Calculated properties

According to r2SCAN+rVV10, α-NaFeO2-type SrHfN2 (R-3m) has a bulk modulus B<sub>0</sub> of 172 GPa. At the r²SCAN level, Ca2Al2Sn2O9 (Pbcn) shows a V/N of 12.3 Å³/atom. In experiments on it, the volume is 12.25 Å³/atom (293 K, diffraction). According to r²SCAN, paraelectric BaAl<sub>2</sub>O<sub>4</sub> (remark: with most of the surface rearranged) has a crystal elongation from the Wulff construction of 1, a flatness of the equilibrium crystal shape of 1.01, a Wulff area fraction of the main facet family of 27 %, a ⟨γ⟩_Wulff of 1.40 J m⁻², an energy of formation of a 5 nm nanocrystal of -3.158 eV atom⁻¹ and an ECS sphericity of 0.95. According to r²SCAN, Pd5SiSb (P4/mmm) has a minimum anti-site pair energy of 1.44 eV. According to r2SCAN+rVV10, KCuTe<sub>2</sub> (P4/nmm) has a V/N of 28.6 Å³/atom. According to the RPA on parting layers (on PBEsol's orbitals, with r2SCAN+rVV10's spacing and relaxation), Pb3(BO3)2 (C2/m) has a RPA exfoliation energy of 22.9 meV Å⁻². According to r²SCAN, Eu<sub>4</sub>H<sub>9</sub> (I4/mmm) has a V/N of 13.1 Å³/atom. According to r²SCAN, Sr<sub>3</sub>Ti<sub>3</sub>O<sub>8</sub> (P4/mmm) has a ΔH<sub>f</sub> of -3.29 eV atom⁻¹. According to r²SCAN, interstitial Si (Si<sub>i</sub>) in TiIrO<sub>4</sub> (Cmmm) has an interstitial silicon binding energy of 2.90 eV, a relaxation volume of one Si interstitial of 15.6 Å^3 and a total magnetic moment of the cell with one extra Si atom relative to the pristine cell of 2.19 μ_B. At the GGA-PBEsol level, YTi<sub>7</sub>Nb<sub>8</sub>C<sub>16</sub> (P-1) shows a bulk modulus B<sub>0</sub> of 280 GPa. At the r²SCAN level, double perovskite La<sub>2</sub>ZnTiO<sub>6</sub> shows a mass density of 6.54 g cm⁻³, an energy above the convex hull of competing phases of -2 meV per atom and a cohesive energy of 6.37 eV atom⁻¹. According to r²SCAN, Co<sub>2</sub>Ta<sub>9</sub>S<sub>6</sub> (P-62m) has a bulk modulus B<sub>0</sub> of 138 GPa. At the GGA-PBEsol level, CsCaCo<sub>4</sub>P<sub>4</sub> (P4/mmm) shows a bulk modulus B<sub>0</sub> of 73 GPa. At the PBE0 level, CaNb<sub>4</sub>O<sub>11</sub> (P6<sub>3</sub>22) shows a DFT-PBE0 energy gap E<sub>g</sub> of 4.99 eV. According to r²SCAN, SrPt3Ge (P4/nmm) has a V/N of 19.3 Å³/atom. At the r2SCAN+rVV10 level, CaTi2Ir2 (I4/mmm) shows a shear modulus of elasticity of 34 GPa and an E-modulus of 95 GPa. According to r²SCAN, La<sub>3</sub>BiTe<sub>2</sub> (Cmmm) has a shear modulus of elasticity of 29 GPa and an E-modulus of 73 GPa. At the r²SCAN level, HoCr4Al8 (I4/mmm) (remark: 4f levels left out) shows a computed band gap of 0.00 eV. At the r²SCAN level, MnFeAl (P6<sub>3</sub>/mmc) shows a magnetization M of 1.98 Bohr magnetons per atom. According to r²SCAN, the (100) face of Sr<sub>3</sub>Si<sub>2</sub> (P4<sub>3</sub>2<sub>1</sub>2) has a surface energy γ of 0.74 J m⁻². According to r²SCAN, the (20-21) face of ε-Ni<sub>3</sub>N (spin-unpolarized) has a work function of 4.67 eV. According to PET-OMat, Sc<sub>6</sub>RhTe<sub>2</sub> (P-62m) (temperature: 1200) has a difference between the highest and lowest coefficients of linear thermal expansion along the lattice axes over 300–1200 K, from molecular dynamics with a universal machine-learning interatomic potential of 15.1 ×10⁻⁶ K⁻¹. According to r²SCAN, the (10-13) face of ThHf<sub>2</sub>N<sub>3</sub> (P-3m1) has a surface energy γ of 1.79 J m⁻². At the r²SCAN level, Nb<sub>2</sub>ReOs (Fm-3m) shows a shear modulus of elasticity of 119 GPa and an E-modulus of 314 GPa.